| Crystal | Space group | Case | experimental value | Theory | Remark | Result |
|---|---|---|---|---|---|---|
| Zn3Al3Si2TaO14 | P321 | - | - | SCAN | - | calculated smallest valence-to-conduction band gap at the same k-point 4.136 eV |
| Sc3Ga2Al2N7 | R3m | -1.2% [11-20] uniaxial strain | - | PBEsol | - | directionally averaged hole effective mass (harmonic mean) 0.604 m_e; strain energy 1.762 meV/atom; uniaxial normal stress (compression negative) -4.831 GPa |
| CmO2 | Fm-3m | - | - | rMS-RPBEl | - | largest atomic spin magnetic moment 6.276 Bohr magnetons |
| LiScPdNi | F-43m | in the MgScPdNi lattice | - | HSE06 | - | calculated band gap E_g 0.00 eV |
| Mn5Pt | Cmmm | [001]–[100] shear strain: +3.38% | - | r2SCAN | - | magnetization M 0.00 μ_B/atom |
| CuAlS2 | R-3m | - | CuAlS2 (I-42d): volume 18.57 Å³/atom (diffraction) | HSE06 | - | volume per atom 18.6 Å^3/atom |
| TiGeSe | P4/nmm | - | - | PBEsol | - | bulk modulus B 118 GPa |
| YNiSn2 | Cmcm | - | - | SG4 | - | volume per atom 21.4 Å^3/atom |
| CaFePdSi2 | I-4m2 | - | - | PET-OMat-S (machine-learned potential) | - | C44 68.12 GPa; VRH Poisson's ratio 0.245; polycrystalline longitudinal elastic wave velocity v_l 6.035 km s⁻¹; polycrystalline shear wave velocity 3.505 km s⁻¹; Θ_D (elastic) 456.0 K |
| Al2TaN3O | Immm | - | - | HISS | - | density of states within about 0.2 eV of the Fermi energy 0.037 states/eV per atom |
| Pt3SSe2Te3 | P3m1 | - | - | HSEsol | - | calculated band gap E_g 0.00 eV |
| Pd3Sn | P63/mmc | in the Ag3Sn lattice | - | revTPSS | - | density of states within about 0.2 eV of the Fermi energy 0.402 states/eV per atom |
| W2Mo2CrN5 | P3m1 | under 10 GPa pressure | - | r2SCAN | - | lattice parameter a 2.813 angstrom; unit cell dimension c 27.90 angstrom; density 11.84 g/cm^3; mean nearest-neighbour (NN) spacing 2.122 angstrom; minimum first-shell distance around N 2.047 angstrom; longest N–X distance (X = first-shell neighbor) 2.201 angstrom |
| CoRuF6 | P312 | - | - | r2SCAN | - | largest atomic spin magnetic moment 2.823 Bohr magnetons |
| Fe5Al6 | Immm | (010) biaxial strain, ε = -1% | - | PET-OMat-S (machine-learned potential) | - | strain energy 1.735 meV/atom; ⟨σ_∥⟩ (tension positive) -2.182 GPa |
| Rb3NaAu2Bi2 | Pm | - | - | PBEsol | - | average electron effective mass 0.25 m_e |
| Mn2CoIn | F-43m | - | - | PBEsol | doubtful | volume per atom 13.3 Å^3/atom |
| NbNiSi3 | Cmmm | +1.6% uniaxial strain along [001], other dimensions held | - | r2SCAN | - | density of states within about 0.2 eV of the Fermi energy 0.474 states/eV per atom; strain energy 2.838 meV/atom; uniaxial normal stress (compression negative) 3.903 GPa |
| Cr2FeGaN | P4/mmm | (001) biaxial strain, ε = +2.4% | - | PBEsol+SOC | - | density of states within about 0.2 eV of the Fermi energy 0.875 states/eV per atom; largest atomic spin magnetic moment 1.371 Bohr magnetons; largest absolute orbital contribution to an atom's magnetic moment 0.061 Bohr magnetons |
| Zr3Fe2Cu | P4/mmm | - | - | SevenNet-l3i5 (machine-learned potential) | - | arithmetic mean of the Voigt and Reuss shear moduli 27.90 GPa; polycrystalline Young's modulus (Hill) 78.15 GPa; C11 184.8 GPa; C12 114.3 GPa; C13 110.3 GPa; C33 150.3 GPa |
| PCl5 | P4/nmm | - | - | LDA | - | average electron effective mass 0.55 m_e |
| Tl2SnF6 | Fm-3m | - | - | SevenNet-l3i5 (machine-learned potential) | - | arithmetic mean of the Voigt and Reuss shear moduli 4.62 GPa; polycrystalline Young's modulus (Hill) 12.54 GPa; C11 21.73 GPa; C12 10.85 GPa; C44 4.15 GPa; VRH Poisson's ratio 0.356 |
| ordered Sn0.75Ge0.25O2 | Immm | (001) biaxial strain, ε = -0.8% | - | r2SCAN | - | strong-absorption onset (α = 10 μm⁻¹) 4.189 eV; reflectivity at 589 nm 11.63 %; index of refraction n for 589 nm light 2.035; imaginary part of the refractive index at 589 nm 0.002; index of refraction n for 193 nm light 2.320; imaginary part of the refractive index at 193 nm 0.385 |
| UNBr | P4/nmm | - | - | LDA | - | largest atomic spin magnetic moment 1.794 Bohr magnetons |